Computed values

As measured, unstrained ZnAs (Pbca) has a band gap of 0.9 eV (diffuse reflectance).
Task: estimate the HSE12s result for orthorhombic ZnAs (-2.4% axial strain along [010] at fixed cross-section).
Answer: calculated energy gap 0.97 eV

Q: What does hybrid DFT (HSE06) give for PdPt₃V₂ (Pmm2)?
A: The calculated energy gap is 0.00 eV.

Q: What does DD-RSH-CAM give for CdZn5S6 (R3m)?
A: The calculated energy gap is 3.33 eV.

Task: estimate the RS-DDH result for HfSn₂GeN₄ (Cm) (+1% axial strain in the [010] direction).
Answer: calculated energy gap 1.88 eV

Task: estimate the rev-vdW-DF2 result for TaNbInC (P-6m2).
Answer: calculated energy gap 0.00 eV

Task: estimate the hybrid DFT (HSE06) result for CoN (F-43m).
Answer: calculated energy gap 0.00 eV

In experiments on VLaO4 (P21/c), the optical gap is 3.4 eV (roughly, from a Tauc plot that assumes an indirect gap, at room temperature, by diffuse reflectance, on a polycrystal).
Task: estimate the hybrid DFT (HSE06) result for tetragonal VLaO₄ (I4₁/amd).
Answer: calculated energy gap 4.58 eV

Task: estimate the AM05 result for RbK3Na4S4 (I4mm) (+5.4% shear strain between [100] and [001]).
Answer: calculated energy gap 2.48 eV

Task: estimate the HISS result for ZrHfCa₂As₄ (P2/m).
Answer: calculated energy gap 0.00 eV

Q: What does r2SCAN+rVV10 give for TiCu2Ge (P4/mmm)?
A: The calculated energy gap is 0.00 eV.

Q: What does HISS give for Au2AgZn (P4/mmm) (at 16 GPa)?
A: The calculated energy gap is 0.00 eV.

Task: estimate the RS-DDH result for Sn₂TiS₆ (C2/m).
Answer: calculated energy gap 1.08 eV

Q: What does GW (G0W0 from r2SCAN) give for Ag₂SiSeTe₂ (Cmc2₁)?
A: The calculated energy gap is 1.08 eV.

Task: estimate the hybrid DFT (HSE06) result for BeCN₂ (I-42d).
Answer: calculated energy gap 5.79 eV

Q: What does HLE16 give for BaNaSF (P4/nmm)?
A: The calculated energy gap is 4.77 eV.

Task: estimate the hybrid DFT (HSE06) result for AlMnMo (I4mm).
Answer: calculated energy gap 0.00 eV

When Au (phase not stated) is measured, the band gap is 0 eV (a metal, no gap).
Q: What does HSE12s give for bcc Au?
A: The calculated energy gap is 0.00 eV.

Task: estimate the HSE06+D3(BJ) result for SnCu₂GeO₆ (Pmm2) (remark: not the ground state).
Answer: calculated energy gap 2.50 eV

Task: estimate the DFT (r2SCAN) result for Al₂PbMn (I4/mmm).
Answer: calculated energy gap 0.00 eV

In the lab, unstrained ZnLiN (F-43m) shows a band gap of 1.98 eV (photoacoustic spectroscopy).
Task: estimate the SCAN result for ZnLiN (F-43m) (-1% axial strain in the [111] direction).
Answer: calculated energy gap 1.03 eV

Q: What does optB86b-vdW give for Zn₆Ti₃Si₂Ge (C2/m)?
A: The calculated energy gap is 0.00 eV.

Q: What does OFR2 give for KAgC2 (P4/mmm)?
A: The calculated energy gap is 2.21 eV.

Task: estimate the DD-RSH-CAM result for VNbMgO₂F₈ (Cm).
Answer: calculated energy gap 8.47 eV

Task: estimate the DFT (LDA) result for InCu₂Mg₃ (P4/mmm).
Answer: calculated energy gap 0.00 eV

Q: What does SCAN give for PdHfGe₂ (P4/mmm)?
A: The calculated energy gap is 0.00 eV.

Task: estimate the DFT (LDA) result for BiSbIn2O6 (R3).
Answer: calculated energy gap 2.64 eV

Task: estimate the MS1 result for TaTiCN (P-6m2) (on the lattice of TaWCN).
Answer: calculated energy gap 0.00 eV

Task: estimate the DFT-PBEsol result for ZnLi₂Sc₃ (P4/mmm).
Answer: calculated energy gap 0.00 eV

Task: estimate the DFT-PBEsol result for BeRbK₃As₂ (R3m).
Answer: calculated energy gap 0.89 eV

Q: What does hybrid DFT (HSE06) give for KRbCs₂F₄ (P2/m)?
A: The calculated energy gap is 7.38 eV.

Q: What does hybrid DFT (HSE06) give for Hf3SnO8 (P-43m)?
A: The calculated energy gap is 5.78 eV.

Task: estimate the hybrid DFT (HSE06) result for LuYLi₆As₄ (C2/m) (biaxial ε∥ = +1%, (100) plane).
Answer: calculated energy gap 0.65 eV